MACE-MPA-0 (machine-learned potential) run on Ti4MoCu3 (space group P4/mmm, tetragonal) finished: formation energy = -0.10 eV per atom
LDA run on RuNi3Al4 (space group P4/mmm, tetragonal) finished: density of states within about 0.2 eV of the Fermi level = 0.357 states/eV per atom
mBJ run on ilmenite CdTiO3, external pressure of 4 GPa finished: computed smallest direct gap = 4.290 eV [observed: CdTiO3 (R-3): band gap 4.0 eV (film, 151.04 nm, UV-Vis transmission)]
LAK run on PbLa2Nb2O9 (space group I4/mmm, tetragonal) (remark: doubtful: it includes the strain energy of another functional's geometry) finished: formation energy = -3.13 eV per atom
r2SCAN run on CoGaAl (space group P42/mmc, tetragonal) finished: formation energy = -0.32 eV per atom
PBEsol run on Y6WS12 (space group R-3, rhombohedral), ε_biax = -0.8% in the (0001) plane finished: mean electron effective mass = 0.66 electron masses
MACE-MPA-0 (machine-learned potential) run on Co5Ni3 (space group I-4m2, tetragonal) finished: bulk modulus = 220 GPa
HISS run on V6AlSn (space group Pm-3, cubic) (remark: doubtful: the cells may be in different spin or electronic states, so their differences needn't come from the stated change) finished: density of states within about 0.2 eV of the Fermi level = 0.287 states/eV per atom